Calculations on orthorhombic RuTe₂ (+3.6% strain along the [100] axis, no transverse cell relaxation) with PET-MAD-S 1.6 (machine-learned potential) yield a softest optical mode frequency at q = 0 (negative if unstable) of 102.0 1/cm. With DFT-PBEsol, we obtain for MgCuH3F (Amm2) a volumetric mass density of 3.078 g/cm³, an average nearest-neighbor distance ⟨dNN⟩ of 1.756 Å, an a-axis length of 2.718 Å, a b of 6.319 Å, a lattice parameter c of 6.904 Å and a Cu-site bond distance averaged over the first neighbor shell of 1.677 Å. With GLLB-SC, we obtain for ordered Cd₀.₇₅Zn₀.₂₅Se (P3m1) (+3% shear, axes [112̄0] and [11̄00]) a harmonic mean of the directional hole effective masses of 0.293 m_e. Calculations on MgCd4ZnTe6 (Cm) (-0.5% biaxial strain in the (001) plane) with DFT (LDA) yield a harmonic mean of the directional hole effective masses of 0.177 m_e. With DFT-r2SCAN, we obtain for Sn3Si (P-4m2) (-0.8% uniaxial strain along [110]) an average volume per atom of 31.0 Å^3/atom. With PW91, we obtain for CuTlO₂ (R3̄m) (cell parameters taken from NaTlO₂) a density of states N(E) averaged over approximately EF ± 0.2 eV of 0.630 states/eV per atom and a Fermi-surface average of vF of 2.210 10⁵ m/s. Calculations on Fe₂Co₂Ni (R3m) (-4.5% equibiaxial strain in (0001), other strain components zero) with DFT-PBE yield an average nearest-neighbor distance ⟨dNN⟩ of 2.396 Å, a minimum first-shell distance around Fe of 2.396 Å and a first-shell Fe bond distance (max.) of 2.543 Å. Calculations on BaCaHf2O6 (P4/mmm) (on the lattice of BaPbHf2O6) with MS2 yield a calculated band-gap energy of 3.85 eV. Calculations on zinc blende HgTe with PBE+D3 (remark: without LO-TO splitting) yield a maximum zone-center phonon frequency (no LO-TO splitting) of 110 1/cm. As measured, HgTe (zinc blende, F-43m) has a highest zone-centre phonon of 116 cm⁻¹ (film, 1.5 K, resonant Raman scattering). Calculations on In₇BAs₈ (Pmm2) with PET-OMAD-S (machine-learned potential) yield an E_f of -0.07 eV atom⁻¹. With DFT-r2SCAN, we obtain for NiSi (P6₃/mmc) (optimized from the NiAs prototype) (remark: doubtful: it includes the strain energy of another functional's geometry) an energy difference ΔE with respect to the P213 phase of -12.73 meV/atom. With LAK, we obtain for Pu2C3-type Y₂C₃ (ε_biax = +2.25% in the (001) plane) a density of states N(E) averaged over approximately EF ± 0.4 eV of 0.318 states/eV per atom. Calculations on Ta₂CS (R3̄m) (ε_biax = -3.6% in the (101̄0) plane) with DFT-PBEsol yield a density of states N(E) averaged over approximately EF ± 0.2 eV of 0.334 states/eV per atom, a Fermi-surface average of vF of 5.912 10⁵ m/s, an energy relative to the unstrained structure of 50.39 meV/atom and a half-trace of the in-plane stress tensor (compression negative) of -17.00 GPa. Calculations on rock salt VC with DFT-PBEsol yield an elastic stiffness c44 of 195.3 GPa, a Hill-averaged Poisson ratio of 0.218, a longitudinal acoustic velocity (polycrystalline average) of 10.26 km/s, a transverse elastic wave velocity in the polycrystal of 6.164 km/s and a Debye characteristic temperature from elastic data of 982.8 K. When it is measured, the Poisson's ratio is 0.22 (cubic). With DFT (LDA), we obtain for MoSTe (R3m) (ε_biax = +1.5% in the (0001) plane) an average volume per atom of 20.8 Å^3/atom. With DFT-PBEsol, we obtain for NiAs-type TiAs (P6₃/mmc) (ε_biax = +1.6% in the (0001) plane) (remark: without LO-TO splitting) a maximum zone-center phonon frequency (no LO-TO splitting) of 274 1/cm. With DFT-PBE, we obtain for Pb₅SSeTe₃ (I4mm) an average volume per atom of 32.8 Å^3/atom. With DFT-PBE, we obtain for GaSnP2 (R-3m) (at 7.5 GPa) an average volume per atom of 17.9 Å^3/atom. With DFT-PBEsol, we obtain for NbP (I4₁md) (ε_biax = +1% in the (001) plane) (remark: without LO-TO splitting) a maximum zone-center phonon frequency (no LO-TO splitting) of 388 1/cm. Experimentally, unstrained NbP (non-centrosymmetric body-centred tetragonal (NbAs type), I41md) has a highest zone-centre phonon of 389.2 cm⁻¹ (single crystal, 300 K, polarized micro-Raman). Calculations on MoReS₂Te₂ (P3m1) (ε_biax = -3% in the (0001) plane) with PBE+D3(BJ) yield a calculated band-gap energy of 0.00 eV. Calculations on TiSnS₄ (Pc) (ε_biax = -1.2% in the (001) plane) with DFT-PBEsol yield a first-shell Ti bond distance (max.) of 2.608 Å and a strain perpendicular to the (001) plane of 0.991 %. Calculations on HfTa₂Nb₂N₅ (I4mm) (ε_biax = +0.75% in the (001) plane) with DFT-PBEsol (remark: doubtful) yield a density of states N(E) averaged over approximately EF ± 0.2 eV of 0.372 states/eV per atom and an energy relative to the unstrained structure of 2.997 meV/atom. With DFT-PBEsol, we obtain for Fe2PtNi5 (Pmm2) (+3% uniaxial strain along [001], other dimensions held) an average nearest-neighbor distance ⟨dNN⟩ of 2.503 Å, a minimum first-shell distance around Ni of 2.490 Å and a first-shell Ni bond distance (max.) of 2.614 Å. With DFT-PBEsol, we obtain for Ca₃Ga (Fm3̄m) (under 4 GPa) a density of states N(E) averaged over approximately EF ± 0.2 eV of 0.732 states/eV per atom and a Fermi-surface average of vF of 3.456 10⁵ m/s. Calculations on CdI2-type HfS₂ (ε_biax = -1% in the (0001) plane) with PBE+D3(BJ) yield a static relative permittivity of 30.7. Experiment gives unstrained HfS2 (CdI2 type, P-3m1) a static permittivity of 23.1 (in the basal plane, 298 K, from oscillator fit to reflectance, infrared reflectance). With AM05, we obtain for C54 RuAl₂ (uniaxial [100] strain of +2%) an energy relative to the unstrained structure of 5.248 meV/atom and a uniaxial stress (+ tensile, − compressive) of 6.099 GPa. With DFT-PBEsol, we obtain for Ti2GaAl (Pmmm) (+2% biaxial strain in the (001) plane) an average volume per atom of 15.8 Å^3/atom. With DFT-PBEsol, we obtain for ordered Ta₀.₂₅Nb₀.₇₅O₂ (Pmmm) a density of states N(E) averaged over approximately EF ± 0.4 eV of 0.468 states/eV per atom. Calculations on ordered MoSe₁.₅Te₀.₅ (P3m1) with GW (G₀W₀@PBE) (remark: doubtful) yield a calculated minimum direct energy gap of 1.484 eV. In the lab, MoSe1.5Te0.5 (alloy, P63/mmc) shows an optical gap of 1.42 eV (1 layer, photoluminescence peak). With DFT-PBEsol, we obtain for IrRh2Co3 (Cm) (+4.5% shear strain between [010] and [001]) a density of states N(E) averaged over approximately EF ± 0.2 eV of 1.355 states/eV per atom, a spin polarization near EF of 7.91 %, a largest local magnetic moment (spin contribution) of 1.607 Bohr magnetons, an energy relative to the unstrained structure of 9.816 meV/atom and a shear stress of 5.669 GPa. Calculations on Cu₃VO₄ (I4̄2m) with HSE06+D3(BJ) yield a calculated band-gap energy of 1.80 eV. In experiments on Cu3VO4 (I-42m), the optical gap is 1.17 eV (roughly, at an unstated temperature, by diffuse reflectance, on a powder). With PBE0, we obtain for In₄Te₂SeS (P3m1) a calculated minimum direct energy gap of 1.321 eV.